Computed values

formula  space group  case  observed  method  cell volume per atom [A^3/atom]
Ti2CN  No. 123  +1% biaxial strain in the (001) plane  -  DFT-PBE  10.0
moissanite-6H (SiC)  -  +1% biaxial strain in the (0001) plane  unstrained SiC (6-layer polytype, P63mc): volume = 10.36 Å³/atom (diffraction)  PET-OMat-S+D3(BJ) (machine-learned potential)  10.5
Hf2TiWSi4  No. 47  at 12 GPa  -  DFT-PBE  14.9
WMoS2Se2  P3m1  -  -  optB88-vdW  20.0
cubic AlP  -  -  -  rSCAN  20.5
SnZnS2  No. 123  -  -  PET-OMAD-S (machine-learned potential)  18.2
L12 HfRh3  -  at 12 GPa  HfRh3 (Pm-3m) at ambient pressure: volume = 14.96 Å³/atom (diffraction)  SCAN  14.0
rutile GeO2  No. 136  +1.6% biaxial strain in the (001) plane  unstrained GeO2 (P42/mnm): volume = 9.20 Å³/atom (diffraction)  rigid-ion Morse (force field)  9.6
CrFePt2Ni4  No. 47  -  -  DFT (LDA)  11.6
MnAs  No. 62  -  -  DFT-PBEsol  13.6
Ni  Fm-3m  -  volume = 10.94 Å³/atom (diffraction)  DFT-PBE  10.9
ZrTi7Si8  No. 47  -  -  DFT (LDA)  14.3
ZnSnPAs  No. 24  -3% biaxial strain in the (001) plane  -  DFT-PBE  23.9
B7N4P3  R3m  -0.75% biaxial strain in the (0001) plane  -  GFN1-xTB (tight binding)  8.3
RuPtS4  No. 65  -  -  DFT-PBE  18.3
AlIn  No. 221  -  -  DFT-PBE  22.5
YIn2GaO6  No. 146  -  -  revTPSS  12.5
YInGa2N4  I-4  -  -  DFT-PBEsol  13.8
Cd2SSe  No. 123  +1.6% uniaxial strain along [001]  -  PBEsol+SOC  21.1
Ga5AlP6  No. 8  -1% biaxial strain in the (001) plane  -  DFT-PBEsol  19.8
B2 RbBr  -  +1.5% uniaxial strain along [110]  unstrained RbBr (Fm-3m): volume = 40.65 Å³/atom (diffraction)  DFT-r2SCAN  35.4
TiMoSi4  F222  -  -  DFT-PBEsol  13.5
ZrTiGe2Si2  P2  -  -  DFT-PBE  16.4
ThPd  Pnma  +1.5% biaxial strain in the (001) plane  unstrained ThPd (Pnma): volume = 24.25 Å³/atom (diffraction)  DFT-r2SCAN  24.6